Calculated properties

[r2SCAN+U] SrV4O9 (P4/n): sum of the elastic compliance constants s11 and s12 at 0 K = 5.26 1/TPa, elastic compliance constant s13 at T = 0 K = -4.67 1/TPa, elastic compliance constant s33 at T = 0 K = 36.6 1/TPa
[r2SCAN+U] Hg2Mn3O8 (C2/m), at 300 K: lattice thermal conductivity = 5.4 W/(m·K), κ_lat without phonon-isotope scattering = 5.4 W/(m·K), κ_lat (grain size 100 nm) = 3.8 W/(m·K), thermal diffusivity due to phonons = 2.0 mm²/s, C_V per unit volume = 2.66 MJ/(m³ K), anharmonic phonon line width in % of frequency (heat-capacity-weighted average) = 1.5
[r2SCAN+rVV10] ordered Ba0.5Sr0.25Ca0.25Se (P2/m), at 600 K: lattice thermal conductivity = 2.3 W/(m·K), κ_lat without phonon-isotope scattering = 2.3 W/(m·K), κ_lat (grain size 100 nm) = 1.7 W/(m·K), thermal diffusivity due to phonons = 1.8 mm²/s, C_V per unit volume = 1.29 MJ/(m³ K), anharmonic phonon line width in % of frequency (heat-capacity-weighted average) = 3.0
[HSE06 + SOC] arsenopyrite-type RuSbS, hole carriers: thermoelectric power at 900 K and a carrier density of 1e+18 cm⁻³ = 729 uV/K, thermoelectric power at 900 K and a carrier density of 1e+19 cm⁻³ = 532 uV/K, thermoelectric power at 900 K and a carrier density of 1e+20 cm⁻³ = 338 uV/K, thermoelectric power at 900 K and a carrier density of 1e+21 cm⁻³ = 165 uV/K
[r²SCAN] La3Ni4Si4 (Immm): bulk resistivity at room temperature = 70 μΩ cm
[r2SCAN+U] GaCrO3 (C2/c): computed direct band gap = 3.20 eV
[r²SCAN] CaCoOS (P63mc): maximum phonon wavenumber = 645 cm⁻¹, average phonon frequency = 260 cm⁻¹, Debye temperature from the first moment of the phonon density of states = 499 K, largest phonon band gap = 90 cm⁻¹, zero-point energy = 48.4 meV per atom, constant-volume specific heat capacity at 298 K = 0.584 J/(g K)
[r2SCAN + SOC] melilite-type Sr2ZnSi2O7, n-type carriers: thermoelectric power at room temperature and a carrier density of 1e+18 cm⁻³ = -391 uV/K, thermoelectric power at room temperature and a carrier density of 1e+19 cm⁻³ = -201 uV/K, thermoelectric power at room temperature and a carrier density of 1e+20 cm⁻³ = -62 uV/K
[r²SCAN] K3Cr11S18 (C2/m), at 600 K: v_median of heat carriers along the axis of smallest κ = 1.9 km/s, median phonon lifetime (heat-carrying modes, minimum-κ direction) = 7.8 ps
[r2SCAN + SOC] SrCaAgBi (F-43m) (remark: The undoped crystal's own electrons and holes change the coefficient by 10 μV/K or more up to 10¹⁹ per cm³ at 300 K, up to 10²⁰ at 600 K and up to 10²⁰ at 900 K, and the second set's often at heavier doping and lower temperature too. Those values, of which some even have their sign reversed, hang on the gap, and on giving electrons and holes the same relaxation time. r2SCAN usually makes a gap too narrow. HSE06 gives these bands a gap of 0.05 eV): carrier concentration n = p in the undoped material at room temperature = 8.8e+18 cm^-3, carrier concentration n = p in the undoped material at 600 K = 4.4e+19 cm^-3, carrier concentration n = p in the undoped material at 900 K = 1.1e+20 cm^-3
[r2SCAN+rVV10] C4H5FO2 (P21/c): average on-site force constant of C = 829 N/m, average on-site force constant of H = 234 N/m, average on-site force constant of O = 524 N/m, average on-site force constant of F = 212 N/m
[r²SCAN] LaIn3 (Pm-3m): dimensionless electron–phonon coupling (EPC) strength λ = 0.58, share of the total EPC constant due to the three lowest-frequency phonon branches = 34 %, critical temperature for superconductivity = 1.4 K, superconducting critical temperature T_c (anisotropic calculation) = 1.5 K, superconducting transition temperature from the McMillan formula = 1.5 K, Tc (Allen-Dynes) = 1.6 K [observed: electron–phonon coupling constant = 0.44 (by McMillan's formula, from Tc and heat capacity), superconducting temperature = 0.71 K]
[r²SCAN] AgRu2(P2O7)2 (P-1): mean phonon frequency ⟨ω⟩ for Ag atoms = 65 cm⁻¹, mean phonon frequency ⟨ω⟩ for Ru atoms = 259 cm⁻¹, mean phonon frequency ⟨ω⟩ for P atoms = 620 cm⁻¹, mean phonon frequency ⟨ω⟩ for O atoms = 519 cm⁻¹
[r²SCAN] Ba3TeSe2 (Immm): orientationally averaged static dielectric constant ε(0) = 12.2, average polar optical phonon energy ħω_po = 20 meV, average phonon energy ⟨ħω⟩ = 11 meV
[r²SCAN] FeSi-type RuSi: V/N = 13 A^3/atom
[r2SCAN+rVV10] BaCaZnAs2 (Cmc21), at 600 K: percentage ratio of third-order to harmonic forces under classical thermal sampling = 26, percentage share of four-phonon interactions in the scattering of heat-conducting phonons = 11, percentage of lattice thermal conductivity from wave-like tunnelling = 14
[r²SCAN] Ga3O3(AsO4) (R3m), at 300 K: percentage ratio of third-order to harmonic forces under classical thermal sampling = 15, percentage share of four-phonon interactions in the scattering of heat-conducting phonons = 22, percentage of lattice thermal conductivity from wave-like tunnelling = 9
[r²SCAN] SrAl4O7 (C2/c): square root of the per-axis mean-square displacement (MSD) of Sr at 0 K = 0.041 angstrom, square root of the per-axis mean-square displacement (MSD) of Al at 0 K = 0.044 angstrom, square root of the per-axis mean-square displacement (MSD) of O at 0 K = 0.057 angstrom
[HSE06 + SOC] Li4Sr3Si2N6 (C2/m), hole carriers: thermoelectric power at 900 K and a carrier density of 1e+18 cm⁻³ = 700 uV/K, thermoelectric power at 900 K and a carrier density of 1e+19 cm⁻³ = 502 uV/K, thermoelectric power at 900 K and a carrier density of 1e+20 cm⁻³ = 305 uV/K, thermoelectric power at 900 K and a carrier density of 1e+21 cm⁻³ = 124 uV/K
[r2SCAN + SOC] Bi2Te3-type In2Te3, hole carriers (remark: The undoped crystal's own electrons and holes change the coefficient by 10 μV/K or more up to 10²¹ per cm³ at 300 K, up to 10²¹ at 600 K and up to 10²¹ at 900 K, and the second set's often at heavier doping and lower temperature too. Those values hang on the overlap, and on giving electrons and holes the same relaxation time. r2SCAN can close a real gap. HSE06 gives these bands no gap): thermoelectric power at room temperature and a carrier density of 1e+18 cm⁻³ = 4 uV/K, thermoelectric power at room temperature and a carrier density of 1e+19 cm⁻³ = 4 uV/K, thermoelectric power at room temperature and a carrier density of 1e+20 cm⁻³ = 4 uV/K, thermoelectric power at room temperature and a carrier density of 1e+21 cm⁻³ = 2 uV/K
[r2SCAN and r2SCAN+rVV10] AgGaP2S6 (C2) (remark: signs depend on the cell's orientation): r43 Pockels coefficient = -0.05 pm/V, r63 Pockels coefficient = 0.02 pm/V
[r²SCAN] Nb2Se9 (P-1): hole Fröhlich polaron binding energy = 26 meV, electron polaron binding energy (Fröhlich model) = 15 meV
[r2SCAN+rVV10] MnSeS (R3m): average phonon frequency = 207 cm⁻¹, Debye temperature from the first moment of the phonon density of states = 397 K, largest phonon band gap = 27 cm⁻¹, zero-point energy = 38.5 meV per atom, constant-volume specific heat capacity at 298 K = 0.411 J/(g K)
[r2SCAN+rVV10] Sr2Bi2Te5 (P-3m1), at 300 K: median group velocity v_g of the heat carriers in the direction of maximum thermal conductivity = 1.0 km/s, median lifetime of the phonons responsible for heat conduction along the easiest heat-flow direction = 13 ps